{"compound": "Zn3ZrS5", "space_group": "Pmc21", "method": "r2SCAN+rVV10", "volume [Å³/atom]": 20.7}
{"compound": "GaZrO4", "space_group": "P21/c", "method": "r²SCAN", "volume [Å³/atom]": 11.9}
{"compound": "Tl2HgSnTe4", "space_group": "I-42m", "method": "r2SCAN+rVV10", "volume [Å³/atom]": 32.5, "observed": "volume 31.54 Å³/atom (175 K, diffraction)"}
{"compound": "Cr2Mn3", "space_group": "I4/mmm", "method": "r2SCAN+rVV10", "volume [Å³/atom]": 13.2}
{"compound": "VPdCuP2", "space_group": "P21/m", "method": "r2SCAN+rVV10", "volume [Å³/atom]": 13.4}
{"compound": "YAg3", "space_group": "P4/mmm", "system": "non-spin-polarized", "method": "r²SCAN", "volume [Å³/atom]": 20.5}
{"compound": "FeSeF7", "space_group": "Cmc21", "method": "r2SCAN+U", "volume [Å³/atom]": 14.5}
{"compound": "Na19Sm13Bi8O40", "space_group": "P1", "method": "r2SCAN+rVV10", "volume [Å³/atom]": 14.8}
{"compound": "Ba2SnO3", "space_group": "Pnma", "method": "r²SCAN", "volume [Å³/atom]": 21.1}
{"compound": "Mg3Al3N5", "space_group": "Pc", "method": "HSE06", "volume [Å³/atom]": 11.1}
{"compound": "Ga3WN5", "space_group": "Pc", "system": "non-spin-polarized", "method": "r²SCAN", "volume [Å³/atom]": 11.5}
{"compound": "Ni3ZrO5", "space_group": "Pca21", "method": "r2SCAN+U", "volume [Å³/atom]": 10.4}